orthorhombic GeAs₂ [Pnnm, #58]
functional: r2SCAN meta-GGA
formation energy: 0.1 eV atom⁻¹

ScTiC [R-3m]
functional: r2SCAN meta-GGA
formation energy: -0.6 eV atom⁻¹

tetragonal Zn₈P₂SeS₃Br₂ [P-4, #81]
functional: HSE06 hybrid DFT
formation energy: -0.7 eV atom⁻¹

orthorhombic Ti₅Ge₄ [Pnma, #62]
functional: r2SCAN meta-GGA
formation energy: -0.7 eV atom⁻¹

trigonal K₃Ir₉In₃Sn₈ [P3m1, #156]
functional: r²SCAN+rVV10
formation energy: -0.1 eV atom⁻¹

tetragonal Ag₃Zn₈GaAl₄Te₁₆ [P-4m2, #115]
functional: HSEsol
formation energy: -0.5 eV atom⁻¹

hexagonal SmPd₂Al₃ [P6/mmm, #191]
functional: r2SCAN meta-GGA
formation energy: -0.9 eV atom⁻¹

hexagonal SrNb₃O₆ [P-6, #174]
functional: r2SCAN meta-GGA
formation energy: -2.8 eV atom⁻¹

MgTi2B6 [C2/m]
functional: GGA-PBEsol
formation energy: -0.8 eV atom⁻¹

triclinic LaMoSbO₆ [P-1, #2]
functional: r2SCAN meta-GGA
formation energy: -2.5 eV atom⁻¹

orthorhombic Mg₂ZnO₃ [Immm, #71]
functional: r²SCAN+rVV10
formation energy: -2.6 eV atom⁻¹

hexagonal PdW₂N₃ [P-6m2, #187]
functional: GGA-PBEsol
formation energy: -0.4 eV atom⁻¹

Mg3AsN [P63/mmc]
functional: r2SCAN meta-GGA
formation energy: -0.8 eV atom⁻¹

monoclinic Ti₄VN₅ [C2/m, #12]
functional: GGA-PBEsol
formation energy: -1.8 eV atom⁻¹

Sr3Mg2RuO3 [P4/nmm]
functional: r2SCAN meta-GGA
formation energy: -1.9 eV atom⁻¹

Pd4AuIn [C2/m]
functional: r2SCAN meta-GGA
formation energy: -0.4 eV atom⁻¹

tetragonal Li₂Ru₄Ga₂Al₃ [I4/mmm, #139]
functional: r²SCAN+rVV10
formation energy: -0.5 eV atom⁻¹

Ag31SbO16N16S8 [P1]
functional: r²SCANh
formation energy: 0.0 eV atom⁻¹

tetragonal Ba₂Sr₂Hf₃Nb₄O₁₅ [P4/mmm, #123]
functional: r2SCAN meta-GGA
formation energy: -3.2 eV atom⁻¹

orthorhombic In₄Ga₂O₉ [Cmcm, #63]
functional: r2SCAN meta-GGA
formation energy: -1.9 eV atom⁻¹

Ba7Ca8AgO16 [Pm]
functional: r2SCAN meta-GGA
formation energy: -2.7 eV atom⁻¹

trigonal Pb₂Al₆SnSi₆O₂₄ [P-3, #147]
functional: r2SCAN meta-GGA
formation energy: -2.9 eV atom⁻¹

hexagonal MgB₂
functional: r2SCAN meta-GGA
formation energy: -0.2 eV atom⁻¹
measured: formation enthalpy = -51.5 kJ/mol (calorimetry)

rhombohedral Be₁₃C₅N₂ [R3m, #160]
functional: r2SCAN meta-GGA
formation energy: -0.5 eV atom⁻¹

WSeS [P-3m1]
functional: r²SCAN+D4
formation energy: -0.8 eV atom⁻¹

monoclinic LaY₃Hf₂Ta₂N₁₀ [Pm, #6]
functional: r2SCAN meta-GGA
formation energy: -1.7 eV atom⁻¹

hexagonal CsTi₂₄Ta₆Ga₉C₁₈O₆ [P-62m, #189]
functional: r2SCAN meta-GGA
formation energy: -1.2 eV atom⁻¹

trigonal Cu₅Pb₂Sn₄ [P-3m1, #164]
functional: r²SCAN+rVV10
formation energy: 0.1 eV atom⁻¹

cubic Ti₆Al₂O [Fm-3m, #225]
functional: r2SCAN meta-GGA
formation energy: -0.9 eV atom⁻¹

cubic Ru₂TaIn [Fm-3m, #225]
functional: r2SCAN meta-GGA
formation energy: -0.4 eV atom⁻¹

Ag16Mg7PdSi8Se32 [P1]
functional: HSEsol
formation energy: -0.6 eV atom⁻¹

orthorhombic RuSi [Cmcm, #63]
functional: r²SCAN+rVV10
formation energy: -0.5 eV atom⁻¹
measured: RuSi (phase not stated): formation enthalpy = -67 kJ/mol (298 K)